First-principles data

We ran DFT-PBEsol on GeHf2SiSb2 in P-4m2 (on the lattice of GeNb2SiSb2) and found that its out-of-plane (c-axis) ρλ product is 46.61 10⁻¹⁶ Ω m².

We ran hybrid DFT (HSE06) on Sn7C in Pm, No. 6 (shear strain of +3.6% between the [001] and [010] directions) and found that its computed band-gap energy is 0.00 eV.

We ran B3PW91 on β-WSi2 (+1% isotropic strain within the (10-10) plane) and found that its computed band-gap energy is 0.87 eV. Experimentally, WSi2 (hexagonal, P6222) has a band gap of 0.4 eV (film, thermal gap from intrinsic region above 800 K, metastable phase, sheet resistivity vs temperature).

When Ba2HgO2Br2 in C2/m, No. 12 (+1.2% strain applied along the [001] axis) is calculated with DFT-PBEsol, the static εr is 10.8.

We ran TASK on NaRuF6 in R-3, No. 148 and found that its maximum local spin moment is 2.275 Bohr magnetons.

We ran hybrid DFT (HSE06) on VMnAl2 in F-43m, No. 216 (-1% strain applied along the [110] axis) and found that its computed band-gap energy is 0.39 eV.

We ran DFT (r2SCAN) on CaMg2Ag4 in I4/mmm and found that its formation enthalpy is -0.23 eV per atom.

We ran PET-OMAD-S (machine-learned potential) on beta-W and found that its compression modulus is 305 GPa. Experiment gives W (bcc, Im-3m) a bulk modulus of 310 GPa.

When MgZn3Zr4Rh4 in I4mm is calculated with HSE12s, the DOS within ~0.4 eV of EF is 0.489 states/eV per atom.

When RbKBaSrBr6 in R3, No. 146 is calculated with PET-OMAD-S+D3(BJ) (machine-learned potential), the compression modulus is 19 GPa.

When ZrGe in F-43m, No. 216 is calculated with OFR2, the formation enthalpy is 0.17 eV per atom.

When Sr2Sb2O2S3 in C2/m (+1.2% biaxial strain in the (001) plane) is calculated with PBEsol+D3, the energy difference ΔE with respect to the unstrained lattice is 2.312 meV atom⁻¹ and the average in-plane normal stress (+ tensile, − compressive) is 1.438 GPa.

When ZrNi5As in P4/mmm, No. 123 is calculated with OFR2, the atomic volume is 12.9 Å³/atom.

When Ga2AlPSb2 in Imm2, No. 44 is calculated with PBEsol+D3(BJ) (remark: doubtful: the gap is so narrow that the bands may be inverted), the hole conductivity effective mass (directional harmonic mean) is 0.077 m0.

We ran GFN1-xTB (tight binding) on Sn8PbSi in I-4, No. 82 and found that its atomic volume is 33.4 Å³/atom.

When w-BAs (8 GPa) is calculated with DFT-PBEsol (remark: without LO-TO splitting), the ω_max(Γ) is 746 cm^-1. In the lab, BAs (zinc blende, F-43m) at ambient pressure shows a highest zone-centre phonon of 698 cm⁻¹ (single crystal, 294 K, Raman spectroscopy).

We ran DFT (r2SCAN) on TlSbTeO6 in P312 (remark: doubtful: two programs disagree under PBEsol) and found that its birefringence n∥ − n⊥ relative to the optic axis is -0.081.

We ran DFT (r2SCAN) on tetragonal PbTiO3 (+1% strain applied along the [100] axis) and found that its lowest q = 0 optical phonon frequency ν_opt (minus sign if imaginary) is 97.50 cm^-1.

We ran r2SCAN+SOC on TiVNb2N2 in Imm2 and found that its formation enthalpy is -1.02 eV per atom.

When Hf3Te2 in I4/mmm, No. 139 (+4.5% strain applied along the [100] axis) is calculated with r2SCAN+D3(BJ), the c lattice constant is 18.06 Å, the D_calc is 10.48 g/cm3, the nearest-neighbor distance averaged over all atoms is 2.950 Å, the shortest center-to-vertex distance in the Hf coordination polyhedron is 2.939 Å, the longest Hf–neighbour distance in the first coordination sphere is 3.848 Å and the average transverse strain is -1.440 %. Measurements on unstrained Hf3Te2 (I4/mmm) find a = 3.684, c = 17.901 Å (cell quoted from ICSD entry 75936).

We ran DFT-PBEsol on Mg2AlTaO6 in Fm-3m, No. 225 and found that its lowest q = 0 optical phonon frequency ν_opt (minus sign if imaginary) is -310.1 cm^-1, its one-third of the trace of the high-frequency dielectric tensor is 4.468, its directionally averaged long-wavelength refractive index is 2.114 and its birefringence n∥ − n⊥ relative to the optic axis is 0.000.

When Cd4SSeTe2 in R3m, No. 160 (3 GPa) is calculated with DFT-PBEsol (remark: without LO-TO splitting), the ω_max(Γ) is 215 cm^-1.

We ran DFT-PBEsol on ZrTi2AgIn2 in I4/mmm and found that its lowest q = 0 optical phonon frequency ν_opt (minus sign if imaginary) is 74.99 cm^-1.

When NbMnFeSn in F-43m is calculated with DFT (LDA), the compression modulus is 237 GPa.

When Si3GeC6 in Cm is calculated with DFT-PBEsol, the hole conductivity effective mass (directional harmonic mean) is 0.373 m0, the Hill shear modulus is 113.7 GPa, the Hill-averaged Young's modulus is 288.0 GPa, the highest Gamma-point phonon wavenumber of the calculated cell is 948.2 cm^-1, the ν_VRH is 0.266 and the Vickers hardness (empirical model) is 17.17 GPa.

We ran DFT (r2SCAN) on Hg3S2Se in Cmc2_1, No. 36 and found that its D_calc is 7.585 g/cm3, its nearest-neighbor distance averaged over all atoms is 2.584 Å, its lattice constant a is 12.76 Å, its lattice parameter b is 7.360 Å, its c lattice constant is 6.946 Å and its ⟨d⟩ from the Hg site to its 4 NNs is 2.605 Å.

We ran MACE-MPA-0 (machine-learned potential) on CdSnSeO6 in P312, No. 149 and found that its formation enthalpy is -1.18 eV per atom.

We ran DSH on Na2SrPbI6 in R3, No. 146 and found that its computed lowest direct band-gap energy E_dir is 5.186 eV.

When Na2ZnHfSeS3 in Cm, No. 8 is calculated with DFT (r2SCAN) (remark: without LO-TO splitting), the ω_max(Γ) is 362 cm^-1.

We ran DFT (r2SCAN) on MgLuY in I4mm, No. 107 (remark: doubtful: the average over energy may be far from the value at the Fermi level itself, and can even change the other way) and found that its DOS within ~0.2 eV of EF is 1.301 states/eV per atom and its average Fermi velocity is 2.376 10⁵ m/s.

When Mg3IrAu2 in P4/mmm, No. 123 is calculated with DFT (r2SCAN), the atomic volume is 16.5 Å³/atom.

We ran hybrid DFT (HSE06) on Ga4AlPAs4 in R3m, No. 160 (-1.5% isotropic strain within the (0001) plane) and found that its lowest q = 0 optical phonon frequency ν_opt (minus sign if imaginary) is 48.39 cm^-1.